{"formula": "Ti2N", "sg": "P-3m1", "measured": "Ti2N (P42/mnm): formation enthalpy -397.4 kJ/mol, or -1.373 eV/atom (handbook value quoted as experimental)", "xc": "GGA-PBE", "remark": "doubtful: it includes the strain energy of another functional's geometry", "formation energy per atom [eV atom⁻¹]": -1.28}
{"formula": "TaOS", "sg": "Cmmm", "xc": "LAK", "remark": "doubtful: it includes the strain energy of another functional's geometry", "formation energy per atom [eV atom⁻¹]": -1.91}
{"formula": "CdSiBi2", "sg": "P3m1", "xc": "LDA", "formation energy per atom [eV atom⁻¹]": 0.35}
{"formula": "Ga2AlPAs2", "sg": "C2", "xc": "GGA-PBEsol", "formation energy per atom [eV atom⁻¹]": -0.38}
{"formula": "TiVCo2Si2", "sg": "P2_1/m", "xc": "GGA-PBE", "formation energy per atom [eV atom⁻¹]": -0.71}
{"formula": "AlB3N4", "sg": "P-6m2", "xc": "PET-OMat-S (machine-learned potential)", "remark": "doubtful: it includes the strain energy of another functional's geometry", "formation energy per atom [eV atom⁻¹]": -0.62}
{"formula": "B2NP", "sg": "P-6m2", "xc": "MACE-MPA-0+D3(BJ) (machine-learned potential)", "remark": "doubtful: it relaxed to a cell whose proportions differ from the given one's by over 8%", "formation energy per atom [eV atom⁻¹]": 0.08}
{"formula": "umangite (Cu3Se2)", "measured": "formation enthalpy -94.6 kJ/mol (powder, 298.15 K, EMF)", "xc": "r²SCAN", "formation energy per atom [eV atom⁻¹]": -0.20}